First-principles data

Within MACE-MPA-0 (machine-learned potential), a sheet of MgI2 (-0.8% uniaxial strain in its plane, at right angles to a shortest lattice vector) is found to have a lowest optical phonon at the zone centre (negative if imaginary) of 59.17 cm⁻¹.

Al3As2Sb in P3m1 (-1.5% uniaxial strain along [0001]) was studied in PET-MAD-S 1.6 (machine-learned potential), where its lowest optical phonon at the zone centre (negative if imaginary) equals 53.34 cm⁻¹.

Within DFT-PBE, Ta2O5 in Pbam is found to have a lowest optical phonon at the zone centre (negative if imaginary) of 51.42 cm⁻¹, a mean electronic relative permittivity of 3.921 and a long-wavelength refractive index (mean over directions) of 1.980. Measurements on Ta2O5 (phase not stated) find an electronic permittivity of 4.84 (from refractive index squared) and a refractive index of 2.28 (at 400 nm).

Within SevenNet-l3i5 (machine-learned potential), the barium tantalum titanium oxide Ba<sub>3</sub>TaTi<sub>2</sub>O<sub>9</sub> in No. 123 is found to have a lowest optical phonon at the zone centre (negative if imaginary) of 61.53 cm⁻¹.

Within DFT (LDA), KLaO2 in R-3m (+2.4% biaxial strain in the (10-10) plane) is found to have a lowest optical phonon at the zone centre (negative if imaginary) of 79.40 cm⁻¹.

Within PET-MAD-S 1.6 (machine-learned potential), the strontium lead titanium oxide SrPbTi<sub>2</sub>O<sub>6</sub> in No. 123 ((001) biaxial strain, ε = +0.75%) is found to have a lowest optical phonon at the zone centre (negative if imaginary) of -170.0 cm⁻¹.

the aluminum indium gallium arsenide Al<sub>2</sub>InGa<sub>3</sub>As<sub>6</sub> in No. 157 ((0001) biaxial strain, ε = -0.8%) was studied in GFN1-xTB (tight binding), where its lowest optical phonon at the zone centre (negative if imaginary) equals 32.43 cm⁻¹.

hexagonal Na<sub>3</sub>Sb in No. 194 ((11-20) biaxial strain, ε = +1.2%) was studied in DFT-PBEsol, where its lowest optical phonon at the zone centre (negative if imaginary) equals 44.68 cm⁻¹.

Within DFT-PBEsol, the indium aluminum antimonide InAlSb<sub>2</sub> in No. 31 ((100) biaxial strain, ε = -1.5%) is found to have a lowest optical phonon at the zone centre (negative if imaginary) of 27.04 cm⁻¹.

the potassium niobium oxide KNbO<sub>3</sub> in No. 221 was studied in DFT-PBEsol, where its lowest optical phonon at the zone centre (negative if imaginary) equals -191.8 cm⁻¹, its mean electronic relative permittivity equals 6.493, its long-wavelength refractive index (mean over directions) equals 2.548 and its birefringence (extraordinary less ordinary index) equals 0.000. Experiment gives it an electronic permittivity of 4.69. Experiment gives KNbO3 (Amm2) a refractive index of 2.33 (at 633 nm). Experiment gives KNbO3 (orthorhombic, Amm2) a size of the birefringence of 0.1789 (single crystal, at 532 nm).

ZnO in P42/mmc was studied in DFT (LDA), where its lowest optical phonon at the zone centre (negative if imaginary) equals 113.2 cm⁻¹.

Zr<sub>2</sub>Sr<sub>2</sub>O<sub>3</sub>Te<sub>3</sub> in No. 47 was studied in SevenNet-0 (machine-learned potential), where its lowest optical phonon at the zone centre (negative if imaginary) equals -389.2 cm⁻¹.

Within DFT-PBE, fluorite TiO2 in Fm-3m (remark: doubtful) is found to have a lowest optical phonon at the zone centre (negative if imaginary) of -63.62 cm⁻¹.

cubic Laves phase Ni<sub>2</sub>Sc was studied in DFT (LDA), where its lowest optical phonon at the zone centre (negative if imaginary) equals 112.9 cm⁻¹.

Within DFT-PBE, the lanthanum aluminum oxide LaAlO<sub>3</sub> in No. 140 (+3% (001) biaxial strain, out-of-plane dimension fixed) is found to have a lowest optical phonon at the zone centre (negative if imaginary) of -83.80 cm⁻¹, a mean electronic relative permittivity of 4.708, a long-wavelength refractive index (mean over directions) of 2.170 and a birefringence (extraordinary less ordinary index) of 0.033. Measurements on unstrained LaAlO3 (R-3c) find a refractive index of 2 (single crystal, at 611 nm). Measurements on unstrained LaAlO3 (phase not stated) find an electronic permittivity of 4.

Within DFT-r2SCAN, the calcium beryllium arsenide CaBe<sub>2</sub>As<sub>2</sub> in No. 164 is found to have a lowest optical phonon at the zone centre (negative if imaginary) of 93.97 cm⁻¹.

Within PET-OMAD-S (machine-learned potential), the strontium calcium tungsten sulfide SrCaW<sub>2</sub>S<sub>6</sub> in No. 123 is found to have a lowest optical phonon at the zone centre (negative if imaginary) of -109.5 cm⁻¹.

Al<sub>4</sub>As<sub>3</sub>Sb in No. 25 ((100) biaxial strain, ε = -2.4%) was studied in PET-MAD-S 1.6 (machine-learned potential), where its lowest optical phonon at the zone centre (negative if imaginary) equals 68.11 cm⁻¹.

Within SevenNet-0 (machine-learned potential), the titanium tungsten silicide TiWSi<sub>4</sub> in No. 38 is found to have a lowest optical phonon at the zone centre (negative if imaginary) of 112.7 cm⁻¹.

Within optB88-vdW, the Ta-V-Mo compound TaVMo in No. 156 is found to have a lowest optical phonon at the zone centre (negative if imaginary) of 155.7 cm⁻¹.

the scandium tantalum oxide ScTaO<sub>4</sub> in No. 65 was studied in MACE-MPA-0 (machine-learned potential), where its lowest optical phonon at the zone centre (negative if imaginary) equals 15.86 cm⁻¹.

the Ti-W-Al compound TiWAl<sub>6</sub> in No. 65 was studied in EAM (force field) (remark: doubtful: it relaxed to a cell whose proportions differ from the given one's by over 8%), where its lowest optical phonon at the zone centre (negative if imaginary) equals 50.69 cm⁻¹.

Within DFT (LDA), Pb5SSeTe3 in I4mm is found to have a lowest optical phonon at the zone centre (negative if imaginary) of -72.95 cm⁻¹.

Within PET-OMAD-S+D3(BJ) (machine-learned potential), ScMgSe<sub>2</sub>I in No. 119 is found to have a lowest optical phonon at the zone centre (negative if imaginary) of 28.60 cm⁻¹.

Within DFT-PBEsol, the gold scandium selenide AuScSe<sub>2</sub> in No. 156 (+2.4% (11-20) biaxial strain, out-of-plane dimension fixed) is found to have a lowest optical phonon at the zone centre (negative if imaginary) of 58.54 cm⁻¹.

Within PET-MAD-S 1.6 (machine-learned potential), the Zn-Au-Cu compound ZnAuCu in No. 74 is found to have a lowest optical phonon at the zone centre (negative if imaginary) of -60.84 cm⁻¹.

Within DFT-PBE, TiSiO<sub>4</sub> in No. 65 ((010) biaxial strain, ε = +1.5%) is found to have a lowest optical phonon at the zone centre (negative if imaginary) of -139.7 cm⁻¹.

Within MACE-MPA-0 (machine-learned potential), cubic TiCaO<sub>3</sub> in No. 221 is found to have a lowest optical phonon at the zone centre (negative if imaginary) of -129.3 cm⁻¹.

wurtzite SiGe in P63mc (+2.4% uniaxial strain along [11-20], other dimensions held) was studied in PET-OMAD-S (machine-learned potential), where its lowest optical phonon at the zone centre (negative if imaginary) equals 69.18 cm⁻¹.

Within DFT (LDA), CSi2O6 in C222 is found to have a lowest optical phonon at the zone centre (negative if imaginary) of -160.1 cm⁻¹.

Within PET-OMAD-S (machine-learned potential), fluorite-type ScH<sub>2</sub> in No. 225 is found to have a lowest optical phonon at the zone centre (negative if imaginary) of 1045 cm⁻¹.

Within DFT-PBEsol, the Li-Ca-Ga compound LiCaGa in No. 187 is found to have a lowest optical phonon at the zone centre (negative if imaginary) of 48.07 cm⁻¹.